How well do first-principles methods describe Na3SiO3(OH)·H2O (P21/c)?

Volume. Calculations give 10.37 Å³/atom with r2SCAN. Measurements give 10.53 Å³/atom (diffraction).